| formula | symmetry | case | method | remark | result | observed |
|---|---|---|---|---|---|---|
| α-germanium(II) telluride | R3m | under uniaxial strain of +2% in the [11-20] direction | MS0 | - | volume per atom 26.4 A^3/atom | unstrained GeTe (Fm-3m): volume = 26.81 Å³/atom (diffraction) |
| nickel monosilicide (NiSi) | P63/mmc | - | LDA | doubtful: it includes the strain energy of another functional's geometry | energy difference ΔE with respect to the Pnma phase 546.9 meV per atom | - |
| S2Sb4SeTe3 | Pm | - | r²SCAN+D3(BJ) | - | volume per atom 29.0 A^3/atom | - |
| CdCu2S3SeSi | Cm | - | HSE06 | - | calculated band gap 2.09 eV | - |
| Fe4GeSi3Y2 | Amm2 | +1.2% (001) biaxial strain | r2SCAN | - | lowest zone-center optical phonon frequency (negative if imaginary) 119.6 cm^-1 | - |
| Cu2ORb2Se | Amm2 | - | PBEsol | doubtful | average high-frequency dielectric constant 4.287; direction-averaged n(0) 2.071 | - |
| strontium zincate (SrZnO2) | R-3m | +1.2% (0001) biaxial strain | PBEsol+D3(BJ) | - | calculated band gap 2.33 eV | SrZnO2 (Pnma): band gap = 3.95 eV (nanostructure, optical absorption edge) |
| RhB | Immm | - | r2SCAN | - | electron-phonon mass enhancement parameter λ 0.664; mean free path of electrons at 300 K 4.494 nm | - |
| F6GaInMn | P312 | (0001) biaxial strain, ε_∥ = +3%, ε_⊥ = 0 | r2SCAN | - | maximum local spin moment 4.472 μ_B; strain-induced change in total energy 11.23 meV per atom; ⟨σ_∥⟩ (tension positive) 3.457 GPa | - |
| vacancy-ordered double perovskite cesium hexabromozirconate | - | - | PET-OMat-S (machine-learned potential) | - | volume per atom 39.6 A^3/atom | - |
| TiSn3SSe7 | P3m1 | - | HSE06+D3(BJ) | - | heat of formation -0.65 eV per atom | - |
| BrF2K | P63/mmc | - | r2SCAN | - | directionally averaged hole effective mass (harmonic mean) 2.268 m_0 | - |
| bismuth oxytelluride (Bi2O2Te) | I4/mmm | - | HSE06 | without LO-TO splitting | highest optical phonon frequency at Γ 399 cm^-1 | - |
| Pt3Rh | Pm-3m | - | PBEsol+DMFT | - | max. long-lived d moment (PM state) 0.251 μ_B; highest instantaneous on-site magnetic moment of the d electrons 1.297 μ_B; quasiparticle mass enhancement 1.100 | - |
| CdIn2Te2Se2 | C2 | - | LDA | - | volume per atom 30.7 A^3/atom | - |
| Bi2LaLi | P4/nmm | - | PET-OMat-S (machine-learned potential) | - | heat of formation -0.74 eV per atom | - |